Calculated properties

Compound; Space group; Case; Functional; Remark; Result; observed
ordered Si0.5Ge0.5; Cm, monoclinic; -; PW91; -; theoretical band gap 0.22 eV; Si0.5Ge0.5 (alloy, amorphous): optical gap = 1.45 eV (film, hydrogenated a-Si,Ge:H, about 50 at.% Ge, glow discharge, Tauc plot)
H4SnN2F2; C2/m, monoclinic; [001], [010] shear strain component = +0.75%; r2SCAN+D3(BJ); -; theoretical band gap 3.81 eV; -
MnFe2Ni3; Pmmm, orthorhombic; -3.6% biaxial strain in (100), no Poisson relaxation; PET-OMat-S (machine-learned potential); -; "energy relative to the unstrained cell 28.08 meV/atom; mean in-plane stress, positive in tension -8.325 GPa"; -
orthorhombic zinc germanium nitride; -; biaxial ε∥ = -1.5%, (001) plane; PET-OMAD-S (machine-learned potential); -; "energy relative to the unstrained cell 6.415 meV/atom; mean in-plane stress, positive in tension -6.169 GPa"; -
Hf2NbCN2; Imm2, orthorhombic; -; WC; doubtful: it includes the strain energy of another functional's geometry; formation energy -1.43 eV/atom; -
BaSrPb2O6; Imm2; +4.5% shear strain between [100] and [010]; PBEsol; -; electron effective mass 0.50 m_e; -
MoAl; Cmmm, orthorhombic; -; PBEsol; -; volume 15.0 Å³/atom; -
cadmium zirconate; R3c, rhombohedral; biaxial ε∥ = +0.5%, (10-10) plane; PBEsol; -; electron effective mass 0.41 m_e; -
SrPbBr4; P4/nmm, tetragonal; -; HSE06; -; theoretical band gap 3.52 eV; -
lead sulfide; Fm-3m, cubic; using the PbSe cell parameters; PET-OMat-S (machine-learned potential); -; "longitudinal speed of sound in a polycrystal 2.971 km/s; transverse speed of sound in a polycrystal 1.828 km/s; elastic Debye temperature 193.2 K"; "unstrained PbS (Fm-3m): transverse speed of sound = 2.049 km/s (295 K, Voigt-Reuss-Hill average of measured elastic constants); unstrained PbS (cubic, Fm-3m): longitudinal speed of sound = 4080 m/s (298 K); unstrained PbS (rock salt, Fm-3m): Debye temperature = 229 K (300 K)"
zirconium germanate; Pmc2_1, orthorhombic; using the ZrTiO4 cell parameters; PBE; -; "mean distance to the nearest neighbour 1.891 Å; mean distance from the Ge site to its 7 nearest neighbours 2.099 Å"; -
zinc metastannate; Pnma, orthorhombic; -; PBE; -; theoretical band gap 1.06 eV; ZnSnO3 (phase not stated): band gap = 3.5 eV (1e+20 carriers per cm³)
Ge9Si; I-4m2; +3.6% shear strain between [001] and [100]; PET-MAD-S 1.6 (machine-learned potential); without LO-TO splitting; highest zone-center phonon 389 cm-1; -
Cr2O3; R-3c; -0.75% uniaxial strain along [0001]; LDA; -; largest spin moment on one atom 2.694 μB; unstrained Cr2O3 (R-3c): ordered moment = 2.8 μB (for Cr, 4.2 K)
Sr2MnCoO6; Fm-3m, cubic; -; PBE; -; "lattice constant a 7.694 Å; density 5.617 g/cm³; mean distance to the nearest neighbour 2.080 Å; shortest distance from O to its first shell of neighbours 1.919 Å; longest distance from O to its first shell of neighbours 1.928 Å"; -
In3P2As; I-4m2; -; PBEsol0; -; theoretical smallest direct gap 1.253 eV; -